First-principles data

Task: estimate the PBEsol result for a neutral Ga-on-Rh antisite in RhCoZnGa in F-43m (32-atom cell).
Answer: density of electronic states g(E) within roughly 0.4 eV on either side of the Fermi level 0.457 states/eV per atom

Q: What does PBEsol give for the GeV7(100) surface in I4/mmm, No. 139 (6.3 Å thick film)?
A: The E_surf is 2.6 J/m^2.

Q: What does WC give for the (10-10) surface of TiPt2Ga in P63/mmc (10.9 Å film) (remark: doubtful: it includes the strain energy of another functional's geometry)?
A: The E_surf is 2.4 J/m^2.

Q: What does r²SCAN give for a Zn atom occupying an Au lattice site (Zn(Au)) (site 3 of 3) in AgAu4Ba2Sb3 in C222, No. 21 (1-in-12 replacement)?
A: The substitution energy E_sub is 0.5 eV.

Task: estimate the PBEsol result for AsRhTe in P2_13, No. 198.
Answer: average volume per atom 19 A^3/atom

Task: estimate the PET-OMat-S (machine-learned potential) result for CoFe4Ga in P4/mmm, No. 123.
Answer: average volume per atom 12 A^3/atom

Task: estimate the HSE06 result for a Zn atom occupying an As lattice site (Zn(As)) in orthorhombic AsCu3S4 (1-in-4 replacement).
Answer: theoretical largest spacing between adjacent energy levels near the Fermi level 0.829 eV and theoretical occupied-unoccupied gap 0.000 eV
Measurements on undoped AsCu3S4 (Pmn21) find a band gap of 1.24 eV.

Q: What does r²SCAN+rVV10 give for a Mo atom occupying a Zr lattice site (Mo(Zr)) (next to 3 Si and 4 Zn) in SiZnZr2 in C2, No. 5 (1-in-14 replacement)?
A: The density of electronic states g(E) within roughly 0.4 eV on either side of the Fermi level is 0.564 states/eV per atom.

Q: What does r²SCAN give for a neutral vacant In site (Va(In)) (site 4 of 4) in Al3GaIn4P8 in Pm, No. 6 (32-atom supercell, referenced to the pure elements) (remark: doubtful)?
A: The formation enthalpy is 4.4 eV.

Q: What does PBEsol give for a Ca atom occupying an Y lattice site (Ca(Y)) in CsTe3YZn in Cmcm, No. 63 (1-in-6 replacement)?
A: The substitution energy E_sub is 1.0 eV.

Q: What does PET-OMat-S (machine-learned potential) give for the NiZn13(100) surface in C2/m, No. 12 (10.4 Å thick film)?
A: The E_surf is 0.8 J/m^2.

Q: What does r²SCAN give for the MgN6Ti5(010) surface in C2/m, No. 12 (13.4 Å thick film)?
A: The mean nearest-neighbour distance is 2.057 angstrom, the distance between the top and bottom atomic planes of the slab is 11.95 angstrom and the smallest interatomic separation is 1.973 angstrom.

Q: What does LDA give for a neutral Pd-on-Mg antisite (Pd(Mg)) in MgPd4Ti2Zn in R-3m, No. 166 (32-atom supercell, referenced to the pure elements) (remark: doubtful: it includes the strain energy of another functional's geometry)?
A: The formation enthalpy is 0.5 eV.

Q: What does LDA give for Se4Te2Zr3 in C2/m, No. 12 (remark: doubtful: it includes the strain energy of another functional's geometry)?
A: The formation energy from the elements is -1.2 eV/atom.

Q: What does r²SCAN give for Y4RuPt3 in P4/mmm?
A: The unit-cell parameter a is 3.445 angstrom and the c-axis length is 13.95 angstrom.

Task: estimate the PBEsol result for HfSeTe in F-43m.
Answer: average volume per atom 28 A^3/atom

Task: estimate the PBEsol result for Bi6SSb4Se in C2/m, No. 12.
Answer: theoretical band gap 0.0 eV

Task: estimate the r²SCAN+D3(BJ)+SOC result for the Br2CsFSn(010) surface in P2_1/m, No. 11 (6.6 Å thick film) (remark: doubtful: it includes the strain energy of another functional's geometry).
Answer: E_surf 0.3 J/m^2

Q: What does PBEsol give for GaPb7Sn in P312, No. 149?
A: The formation energy from the elements is 0.0 eV/atom.

Task: estimate the vdW-DF3-opt2 result for the C3Hf2Nb(10-10) surface in P-3m1, No. 164 (5.6 Å thick film) (remark: doubtful: the average over energy may be far from the value at the Fermi level itself, and can even change the other way).
Answer: density of electronic states g(E) within roughly 0.2 eV on either side of the Fermi level 0.404 states/eV per atom

Q: What does PBEsol give for Se3SiY4 in I4/mmm, No. 139 (remark: without LO-TO splitting)?
A: The highest Γ-point phonon frequency is 321 cm⁻¹.

Task: estimate the HSE06 result for MgSe3TeZn3 in R3m, No. 160.
Answer: theoretical band gap 1.6 eV

Q: What does PBEsol give for the B4Ti3(010) surface in Immm, No. 71 (4.8 Å thick film)?
A: The E_surf is 3.9 J/m^2.

Task: estimate the HSE06 result for Y3PdAg2 in P-3m1.
Answer: density of electronic states g(E) within roughly 0.4 eV on either side of the Fermi level 0.558 states/eV per atom